## Sr2Y2(CN2)5 (space group C2/m)
r2SCAN meta-GGA results
ρ_calc: 3.33 g/cm3
decomposition energy ΔEd (compound minus competing phases): 17 meV per atom
E_coh: 6.08 eV per atom

## Zn16Ge15Sb32Te (space group P-4)
HSEsol results
ΔHf: -0.02 eV per atom

## In7GaAl8As16 (space group P-4)
HSE06 hybrid DFT results
calculated electronic band gap Eg with SOC included: 1.52 eV

## Sr16Bi7PdPtSc7O48 (space group P-1)
r2SCAN meta-GGA results
V/N: 13.6 A^3/atom

## Sc7Pd39BeSn8Si (space group Imm2)
r2SCAN meta-GGA results
ΔHf: -0.67 eV per atom

## LiHg2Cd8RuS12 (space group P1)
r2SCAN+rVV10 results
ΔHf: -0.60 eV per atom

## Ag15GaAl16Se24S8 (space group P1), no spin
r2SCANh results
ΔHf: -0.81 eV per atom

## Zn24S23 (space group Cm), no spin
r2SCAN meta-GGA results
V/N: 19.6 A^3/atom

## InGaAl2O6 (space group C2/c)
DD-r2SCANH with spin-orbit coupling results
calculated Eg: 5.08 eV

## Ta2ReB2 (space group Pmmn), (001) surface
RPBE results
remark: on (001), next to B and Ta
DFT-RPBE N2 dissociation barrier relative to the adsorbed molecule: 0.49 eV
RPBE dissociative adsorption energy of N2 (adjacent fragments): -3.74 eV

## Cs3Mo2O8 (space group C2/c)
r2SCAN+U results
ΔHf: -2.02 eV per atom

## TaPt5Si (space group P4/mmm)
r2SCAN meta-GGA results
V/N: 15.5 A^3/atom

## Hf2Zr2N5H (space group C2), (103) slab
DFT (PBEsol) results
E_vac − EF: 2.63 eV

## hexagonal Gd2O3 (space group P-3m1)
r2SCAN meta-GGA results
V/N: 14.2 A^3/atom
experiment: Gd2O3 (Ia-3): volume 15.70 Å³/atom (diffraction)

## Zr3Ir4 (space group R-3), (14-50) slab
r2SCAN meta-GGA results
surface energy σ: 1.83 J m-2

## Li3Co2Mn3O8 (space group Fmm2)
r2SCAN+U results
maximum local magnetic moment: 3.42 μ_B
Js: 0.62 T
magnetic energy difference ΔE = E_other − EFM (lowest-energy other order): -34 meV per magnetic atom